compound	symmetry	theory	volume of the MLFF-optimized structure without DFT optimization [Å³/atom]	MLIP formation energy (MLIP-relaxed structure, no DFT relaxation) [eV per atom]	MLIP energy above competing phases (MLIP-relaxed structure, no DFT relaxation) [meV atom⁻¹]	observed
MgTiN2	P63/mmc	a learned potential, on a structure that the potential relaxed and DFT didn't	9.84	-1.341	91	-
Sc₇P₉	Fm3̄m	a learned potential, on a structure that the potential relaxed and DFT didn't	18.20	-1.311	120	-
Na4SiO4	I-42m	a learned potential, on a structure that the potential relaxed and DFT didn't	16.43	-2.258	122	Na4SiO4 (P-1): volume = 12.71 Å³/atom (diffraction), formation enthalpy = -490.3 kcal/mol (single crystal, 298 K)
BiZnO₂Cl	P4mm	a learned potential, on a structure that the potential relaxed and DFT didn't	17.55	-1.475	26	-
CsLa2F7	I4/mmm	a learned potential, on a structure that the potential relaxed and DFT didn't	16.74	-4.047	141	-
Y2PtSn	I-4m2	a learned potential, on a structure that the potential relaxed and DFT didn't	24.32	-1.034	60	-
Li2BeC2O6	P-1	a learned potential, on a structure that the potential relaxed and DFT didn't	9.35	-2.078	74	-
KLi₆AsS₂	P3m1	a learned potential, on a structure that the potential relaxed and DFT didn't	17.36	-1.139	93	-
LiFeN	Pnma	a learned potential, on a structure that the potential relaxed and DFT didn't	9.74	-0.267	48	-
MgFe₂AsN	Cmcm	a learned potential, on a structure that the potential relaxed and DFT didn't	12.48	-0.267	135	-
Sr₂CoRuO₆	Cmc2₁	a learned potential, on a structure that the potential relaxed and DFT didn't	11.94	-2.045	4	-
Sr₂SbN₃	Cmc2₁	a learned potential, on a structure that the potential relaxed and DFT didn't	18.94	-0.495	136	-